orthorhombic LaNi2PN (Cmcm)
functional: PBEsol
volume per atom: 13 Å³/atom

Bi2Se3 (P21/m)
functional: HSE06
volume per atom: 32 Å³/atom
experimental value: Bi2Se3 (R-3m): volume = 28.38 Å³/atom (diffraction)